When PtGe2 (Pnnm) is measured, the volume is 17.39 Å³/atom (diffraction).
Task: estimate the r²SCAN result for PtGe2 (space group Pnnm).
Answer: volume 17.7 Å³/atom

Q: What does a thermal average over PBEsol's bands (fitted to HSE06's) give for AlZnON (space group Pmc2$_{1}$, #26)?
A: The electron conductivity mass m*$_{c}$ from the HSE06 band structure is 0.291 m0.

Q: What does r²SCAN give for a (151) slab of Ga$_{2}$Co$_{3}$Ge (space group Cmmm, #65)?
A: The work function is 4.54 eV.

Q: What does HSEsol give for SnAl$_{2}$Te (space group I$\bar{4}$2d, #122)?
A: The ion-clamped dielectric constant is 10.98, the frequency of the lowest-lying optic mode at the zone centre is 61 cm-1 and the wavenumber of the highest vibrational mode at the Brillouin zone center with TO–LO splitting is 357 cm-1.